Simulation summary

| Crystal | Symmetry | Case | Functional | Remark | Result | measured |
|---|---|---|---|---|---|---|
| ordered Zr0.5Ti0.5Si2(010) slab | Amm2, orthorhombic | t_film = 7.2 Å | DFT (PBE) | doubtful: it includes the strain energy of another functional's geometry | surface energy 1.92 J m⁻² | - |
| Cu4Mn2SnPtS8 | Amm2, orthorhombic | - | DFT (PBEsol) | - | average distance from Pt to its 4 nearest neighbors 2.336 Å | - |
| Hf4CN3 | R-3m, rhombohedral | - | r²SCAN+rVV10 | - | density of states within about 0.4 eV of the Fermi energy 0.230 states/eV per atom | - |
| ordered W0.5Mo0.5Ru3 | P-6m2, hexagonal | neutral W on the Ru site (site 1 of 2), 24-atom simulation cell, with respect to the elemental phases | MACE-MPA-0 (machine-learned potential) | - | formation enthalpy 0.57 eV | - |
| intermetallic Ta3Ti(010) slab | Cmmm, orthorhombic | t_film = 9.3 Å | DFT (PBE) | - | work function Φ 4.67 eV | - |
| W3MoS6Se2 | P3m1, trigonal | neutral Mo on the W site (site 1 of 3), 36-atom simulation cell, with respect to the elemental phases | DFT (PBE) | doubtful: it includes the strain energy of another functional's geometry | formation enthalpy -0.28 eV | - |
| FeSi-type RhSn(001) slab | - | t_film = 7.6 Å | MACE-MPA-0 (machine-learned potential) | - | surface energy 0.92 J m⁻² | - |
| magnesium platinum silicide (Mg2PtSi) | - | thin (10-10)-oriented layer, roughly 7 angstroms thick, using the ordered phase's crystallographic axes | DFT-LDA | - | theoretical band gap 0.00 eV | - |
| copper zinc tin sulfide (Cu2ZnSnS4) | I-4, tetragonal | In on the Zn site, 1 of 4 replaced | DFT (PBEsol) | - | cell parameter a 5.426 Å; lattice parameter c 10.85 Å; average distance from the impurity site to the 4 nearest atoms 2.483 Å; relative variation of the volume per atom 2.657 % | - |
| rock salt MgSe(110) slab | Fm-3m, cubic | t_film = 9.7 Å | PBEsol+D3 | - | surface energy 1.11 J m⁻² | - |
| Heusler FeCo2Ge | Fm-3m | (110) surface, 4.0 Å film | SevenNet-0 (machine-learned potential) | - | surface energy 1.97 J m⁻² | - |
| Heusler LiNi2Sn(110) slab | - | t_film = 10.6 Å | r2SCAN meta-GGA | - | surface energy 1.11 J m⁻² | - |
| ordered Ta0.25Nb0.75N | Imm2, orthorhombic | - | DFT (PBEsol) | - | density of states within about 0.2 eV of the Fermi energy 0.197 states/eV per atom; polycrystalline shear modulus in the Voigt-Reuss-Hill approximation 215.3 GPa; Young's modulus E in the Hill approximation 535.2 GPa | - |
| HfSnS2Se2 | P2/m, monoclinic | 2D sheet, N = 2 layers | LDA (VWN) | - | density of states within about 0.2 eV of the Fermi energy 0.235 states/eV per atom | - |
| magnesium cobalt fluoride (MgCoF4) | Cmmm, orthorhombic | - | PET-OMat-S (machine-learned potential) | - | bulk modulus B 96 GPa | - |
| tantalum niobium oxide (TaNbO5) | Pm, monoclinic | neutral missing O atom (site 5 of 5), 28-atom simulation cell, with respect to the elemental phases | DFT (PBEsol) | - | formation enthalpy 5.98 eV | - |
| scandium niobium vanadium boride (ScNb2VB4) | Amm2, orthorhombic | (010) surface, t_film = 8.3 Å | r2SCAN meta-GGA | - | surface energy 3.30 J m⁻² | - |
| B1 MgO(001) slab | - | t_film = 8.5 Å | HSE06 hybrid DFT | - | theoretical min. direct gap 4.896 eV | bulk MgO (rock salt, Fm-3m): band gap 7.83 eV |
| yttrium lutetium chloride (YLuCl6) | - | S on the Cl site in a sheet, 1 of 24 replaced | HSE03 | - | theoretical largest gap near EF 3.138 eV; theoretical highest occupied to lowest unoccupied eigenvalue gap 2.189 eV; net μ_spin per cell 1 μ_B; maximum spin magnetic moment on a single atom 0.524 μ_B | - |
| strontium zirconium tin oxide (Sr2ZrSnO6) | I4/m, tetragonal | (100) surface, t_film = 8.7 Å | MACE-MPA-0+D3(BJ) (machine-learned potential) | - | surface energy 1.42 J m⁻² | - |
| Al5GaAs4Sb2 | Cm | - | r²SCAN+D3(BJ) | doubtful: it includes the strain energy of another functional's geometry | ΔHf -0.44 eV atom⁻¹ | - |
| ordered In0.125Ga0.875Se | P1, triclinic | neutral missing Ga atom (site 2 of 7), 32-atom simulation cell, with respect to the elemental phases | PBE+D3(BJ) | doubtful | formation enthalpy 1.93 eV | - |
| 2H-CuGaO2 | - | neutral Li interstitial, 32-atom simulation cell, with respect to the elemental phases | PET-MAD-S 1.6 (machine-learned potential) | - | formation enthalpy 0.11 eV | - |
| Sn3Si2GeC6 | Cm, monoclinic | - | PW91 | - | hole effective mass mh* harmonically averaged over directions 0.363 m_e | - |
| CaMn2Sb2 | P-3m1 | under -2.4% of biaxial strain in the (0001) plane (on the ordered crystal's own axes) | r2SCAN meta-GGA | doubtful | density of states within about 0.4 eV of the Fermi energy 0.185 states/eV per atom | - |
| ordered Si0.5Ge0.25Sn0.25(11-20) slab | P3m1, trigonal | 6.1 Å thick hydrogen-passivated film | DFT (PBEsol) | - | VBM depth below vacuum 5.05 eV | - |
| Bi2O2Se | I4/mmm, tetragonal | neutral Bi on the Se site, 25-atom supercell | PBE+D3(BJ) | - | theoretical highest occupied to lowest unoccupied eigenvalue gap 0.000 eV | - |
| ordered Ta0.5Nb1.5O5 | Pm, monoclinic | - | HSE06 hybrid DFT | - | theoretical band gap 3.50 eV | - |
| hcp Ir | - | - | DFT (PBE) | - | cell volume per atom 14.5 A^3/atom | Ir (Fm-3m): volume 14.15 Å³/atom (diffraction) |
| InGa3SeS3 | P3m1 | - | PBE+D3(BJ) | - | cell parameter a 3.704 Å; lattice parameter c 15.87 Å | - |
| CoCuAl | F-43m | (110) surface, 7.7 Å film | DFT (PBEsol) | - | avg. NN distance rNN 2.348 Å; z_max − z_min of the slab's atomic positions 5.670 Å; minimum atomic pair distance r_min 2.293 Å | - |
| rubidium gold oxide (Rb3AuO2) | R-3c, rhombohedral | - | DFT (PBE) | - | cell parameter a 8.343 Å; lattice parameter c 15.71 Å | - |